Computed values

When cubic yttrium oxyfluoride (space group F-43m) is calculated with HSE06@PBE, the calculated Eg (direct) is 7.679 eV. When YOF (R-3m) is measured, the band gap is 7.2 eV (powder).
We ran r²SCAN on lonsdaleite (carbon) (space group P63/mmc) and found that its lowest ω_opt(Γ) (< 0 if imaginary) is 539.8 cm-1.